First-principles data

C14 Cr$_2$Ta
functional: PBEsol
volume per atom: 13.4 A^3/atom
experiment: volume 14.11 Å³/atom (diffraction)